Computed values

At the SevenNet-0 (machine-learned potential) level, distrontium cuprate (Sr₂CuO₃) (Immm, orthorhombic) (ε_biax = +2.4% in the (001) plane, all other strains zero) shows an energy relative to the unstrained cell of 10.27 meV/atom and a mean in-plane stress, positive in tension of 4.343 GPa.

According to MACE-MPA-0 (machine-learned potential), BaBiNiO₆ (P312, trigonal) has a volume of 15.6 Å³ per atom.

At the DFT-HSE06 level, Cu₂SSe₃SiZn (Cm, monoclinic) shows a calculated band gap of 1.78 eV.

According to DFT-HSE06, manganese aluminum boride MAB phase (-1% uniaxial deformation along [100]) has a net moment of 0.20 μB per atom.

At the DFT-r2SCAN level, CaO₆Zn₅ (C222, orthorhombic) shows a volume of 12.6 Å³ per atom.

At the DFT-r2SCAN level, LaLiO₂ (R3̄m, rhombohedral) (remark: without LO-TO splitting) shows a top optical phonon of 782 cm⁻¹.

According to rVV10, Mo₂ReSSe₅ (Cm, monoclinic) (-2.4% (001) biaxial strain) has a volume of 20.0 Å³ per atom.

At the SevenNet-0 (machine-learned potential) level, CdF₆Si (Fm3̄m, cubic) shows an energy of formation of -2.76 eV per atom.

According to DFT-PBEsol, CuHfTi (I4mm, tetragonal) (+3% [100] uniaxial strain, lateral dimensions fixed) (remark: without LO-TO splitting) has a top optical phonon of 236 cm⁻¹.

According to DFT-PBEsol, trigonal BaSi2 (P-3m1) has a volume of 24.4 Å³ per atom. As measured, BaSi2 (P-3m1) has a volume of 25.20 Å³/atom (diffraction).

At the DFT-r2SCAN level, C₂GeSi (R3m, rhombohedral) shows a lattice constant a of 3.153 Å, a lattice constant c of 16.17 Å, a density of 4.462 g/cm³, a mean distance to the nearest neighbour of 1.774 Å, a shortest distance from Si to its first shell of neighbours of 1.928 Å and a longest distance from Si to its first shell of neighbours of 1.928 Å.

At the DFT-r2SCAN level, Au₃GeSr₂ (R3̄m, rhombohedral) (+0.75% (0001) biaxial strain) shows a lattice constant a of 5.888 Å, a lattice constant c of 13.71 Å, a density of 10.15 g/cm³, a mean distance to the nearest neighbour of 2.998 Å, a shortest distance from Au to its first shell of neighbours of 2.848 Å and a longest distance from Au to its first shell of neighbours of 3.422 Å.

According to r²SCAN+rVV10, YZrF6 (Fm-3m) has a density of states within about 0.2 eV of the Fermi level of 0.962 states/eV per atom.

According to DFT-r2SCAN, BNaRh₃ (P6/mmm, hexagonal) has an energy of formation of -0.09 eV per atom.

At the optB88-vdW level, AlGa₃N₃P (R3m, rhombohedral) (remark: doubtful: the gap is so narrow that the bands may be inverted) shows a mean electron mass of 0.19 electron masses.

At the r²SCAN+rVV10 level, CuGaNiSr (R3m, rhombohedral) shows an energy of formation of -0.30 eV per atom.

At the DFT-r2SCAN level, wurtzite zinc sulfide (P6₃mc, hexagonal) (-0.8% uniaxial deformation along [112̄0]) shows a lattice constant a of 3.806 Å, a lattice constant c of 6.252 Å, a density of 4.149 g/cm³, a mean distance to the nearest neighbour of 2.330 Å, a shortest distance from Zn to its first shell of neighbours of 2.330 Å and a longest distance from Zn to its first shell of neighbours of 2.334 Å. As measured, unstrained ZnS (wurtzite 2H, P63mc) has a = 3.81, c = 6.24 Å and a density of 4.09 g/cm³ (X-ray density).

According to DFT-r2SCAN, I₄MgRb₂ (I4/mmm, tetragonal) has a lowest optical phonon at the zone centre (negative if imaginary) of 28.04 cm⁻¹, a mean electronic relative permittivity of 3.121, a long-wavelength refractive index (mean over directions) of 1.767 and a birefringence (extraordinary less ordinary index) of -0.027.

At the PET-OMAD-S (machine-learned potential) level, D022 VNi3 (I4/mmm) (+1.5% biaxial strain in the (001) plane, other dimensions held) shows a lowest optical phonon at the zone centre (negative if imaginary) of 203.3 cm⁻¹.

According to HSEsol, MoCoRh5In (Pmmm) (remark: doubtful) has a volume of 13.9 Å³ per atom.

According to DFT-PBEsol, Mg₂SSe₃ (Pm, monoclinic) (remark: doubtful: it relaxed to a cell whose proportions differ from the given one's by over 8%) has an energy of formation of -0.75 eV per atom.

At the PET-OMat-S+D3(BJ) (machine-learned potential) level, In₃PTe₄Zn (P1, triclinic) shows a lowest optical phonon at the zone centre (negative if imaginary) of 52.79 cm⁻¹.

According to DFT-HSE06, Ag₂Al₃LiTe₆ (P31m, trigonal) has a calculated band gap of 0.77 eV.

According to BEEF-vdW, RbAlSe2 (R-3m) has an energy of formation of -0.97 eV per atom.

According to DFT-HSE06, KCaScF6 (P-6) has a calculated smallest direct gap of 8.548 eV.

According to DFT-r2SCAN, Br₄I₂K₂Te (I4/mmm, tetragonal) has an energy of formation of -1.16 eV per atom.

At the SCAN+rVV10 level, BCa₃O₃Sb (P6₃/mmc, hexagonal) shows a mean electron mass of 0.69 electron masses.

According to DFT-r2SCAN, Pb2CdS2Se (P3m1) has a hole mass (harmonic mean over directions) of 0.430 m_e.

At the PET-MAD-S 1.6 (machine-learned potential) level, CsF₄TlZn (I4mm, tetragonal) shows a lowest optical phonon at the zone centre (negative if imaginary) of 36.29 cm⁻¹.

According to revTPSS, AlInN₄Y₂ (I4̄, tetragonal) has a mean electron mass of 0.34 electron masses.

According to DFT-r2SCAN, AgS₄ScTi (Imma, orthorhombic) has a lowest optical phonon at the zone centre (negative if imaginary) of 38.98 cm⁻¹.

At the DFT-PBEsol level, rhodium (Rh) (I4/mmm, tetragonal) shows a calculated band gap of 0.00 eV. When Rh (Fm-3m) is measured, the band gap is 0 eV (a metal, no gap).